Hf6FeSn2 (P-62m): calculated and measured properties

### Lattice constant a
| source | value | notes |
|---|---|---|
| r²SCAN | 7.96 Å | calculated |
| expt. | 7.901 Å | polycrystal, powder X-ray diffraction |

### Lattice constant c
| source | value | notes |
|---|---|---|
| r²SCAN | 3.377 Å | calculated |
| expt. | 3.426 Å | polycrystal, powder X-ray diffraction |